Calculated properties

Formula	Symmetry	System	observed	Functional	Remark	Result
Ag₂InSn	P6̄m2	-	-	LDA	-	volume 20.0 Å³/atom
La₂Ni₂Ga₃Al	Amm2	+1.5% equibiaxial strain in (010)	-	PBEsol	-	lattice constant a 4.241 Å; lattice constant b 4.197 Å; lattice constant c 17.80 Å; density 6.618 g/cm³; mean distance to the nearest neighbour 2.638 Å; shortest distance from La to its first shell of neighbours 3.210 Å
LiAgGa₂Si₂	P3̄m1	-	-	r²SCAN	-	density of states within about 0.2 eV of the Fermi level 0.188 states/eV per atom
Sr₄Bi₂PN	Amm2	-	-	r2SCAN+D3(BJ)	-	energy of formation -0.86 eV/atom
Sn₇Ge₂Si₇	P3m1	under an applied pressure of 4 GPa	-	TPSS	-	computed band gap 0.00 eV
SiGe	Imm2	-	-	PBEsol	-	hole mass (harmonic mean over directions) 0.149 m_e
sphalerite zinc telluride	-	-2% equibiaxial strain in (110)	unstrained ZnTe (F-43m): volume = 28.22 Å³/atom (diffraction)	SevenNet-l3i5 (machine-learned potential)	-	volume 28.9 Å³/atom
Lu₄Ag₂LiCuS₈	Cm	-	-	PBEsol	-	hole mass (harmonic mean over directions) 0.572 m_e
Al₂SeS	P6̄m2	(0001) plane strained biaxially by -3.6%, remaining dimensions unchanged	-	PBE+D3(BJ)	-	static permittivity 8.7
GaAlN2	Pm	-	-	PBEsol	-	volume 8.9 Å³/atom
α-ditantalum carbide	-	-	volume = 13.77 Å³/atom (293 K, diffraction)	PET-MAD-S 1.6 (machine-learned potential)	-	volume 13.8 Å³/atom
WMoSi4	C2/m	+2% uniaxial strain along [100]	-	RPBE	-	computed band gap 0.00 eV
In3V3N8	Pm	+3.6% biaxial strain in the (001) plane	-	PBE	-	energy relative to the unstrained cell 17.88 meV/atom; mean in-plane stress, positive in tension 5.407 GPa
MnFeCo2Ni4	Pmm2	-	-	PBEsol	-	net moment 1.41 μB/atom
SnO (tin(II) oxide)	F4̄3m	-	-	r²SCAN	doubtful: it includes the strain energy of another functional's geometry	energy relative to the Cmc21 structure 473.4 meV/atom
Mo₄InSe₈	F4̄3m	-	-	PBEsol	-	volume 20.8 Å³/atom